Simulation summary

- ordered MgZr₀.₅Hf₀.₅O₃ [No. 123]: PBE (remark: doubtful) mean electronic relative permittivity 5.149, long-wavelength refractive index (mean over directions) 2.269
- CuRh₂O₄ [No. 227], -0.75% uniaxial strain along [110]: PBEsol largest spin moment on one atom 0.226 μB, energy relative to the unstrained cell 0.173 meV/atom [measured: unstrained CuRh2O4 (tetragonally distorted spinel, I41/amd): ordered moment = 0.56 μB (powder, for Cu, 4 K, neutron scattering)]
- NiCu₄ [No. 12], +0.5% biaxial strain in the (100) plane: r2SCAN density of states within about 0.2 eV of the Fermi level 0.413 states/eV per atom
- Li₄AuCuSb₂ [No. 160]: PET-OMat-S (machine-learned potential) shear modulus (Hill average) 19.74 GPa, Young's modulus (Hill average) 52.74 GPa, elastic constant C11 98.00 GPa, elastic constant C12 37.14 GPa, elastic constant C13 24.69 GPa, elastic constant C33 113.5 GPa
- c-BN, at 1.5 GPa: revPBE volume 6.0 Å³ per atom [measured: BN (F-43m) at ambient pressure: volume = 5.91 Å³/atom (diffraction)]
- monoclinic NiP2 [C2/c], +1.6% biaxial strain in the (100) plane: r2SCAN (remark: doubtful: the k-points may have missed a band edge, or a crossing of bands) hole mass (harmonic mean over directions) 0.290 m_e
- BaMnSb2 [I4/mmm], +1% biaxial strain in the (001) plane, other dimensions held: PBE largest spin moment on one atom 3.819 μB, energy relative to the unstrained cell 1.806 meV/atom, mean in-plane stress, positive in tension 0.927 GPa [measured: BaMnSb2 (I4/mmm): ordered moment = 3.95 μB (for Mn, at 4 K, by neutron diffraction, on a single crystal)]
- hexagonal GaP, -2.4% uniaxial strain along [0001]: r2SCAN calculated band gap 1.48 eV [measured: GaP (P63mc): band gap = 2.19 eV (nanostructure, film, 10 K, photoluminescence excitation)]
- Sr₂PbTiO₆ [No. 87]: SevenNet-0 (machine-learned potential) (remark: without LO-TO splitting) top optical phonon 698 cm⁻¹
- PdNi [No. 166], started as CuPt type: SevenNet-l3i5 (machine-learned potential) energy relative to the R-3m structure -26.01 meV/atom
- InGaO₃ [No. 155]: HSE06@PBE calculated band gap 2.90 eV [measured: InGaO3 (β-Ga2O3 type, C2/m): band gap = 3.3 eV (approximate)]
- ordered Sn₀.₅Ge₀.₅Se₀.₅Te₀.₅ [No. 6], +1.6% uniaxial strain along [010]: rev-vdW-DF2 volume 28.0 Å³ per atom
- TlNa₂AgO₂ [No. 107]: PBEsol volume 17.3 Å³ per atom
- Co₃NiSi₂ [No. 38]: PBE net moment 0.21 μB per atom
- Mg5Cd2O7 [C2/m], -3% biaxial strain in the (001) plane, other dimensions held: HSE06 calculated smallest direct gap 4.444 eV
- YInGa₂O₆ [No. 146]: MACE-MPA-0 (machine-learned potential) (remark: without LO-TO splitting) top optical phonon 613 cm⁻¹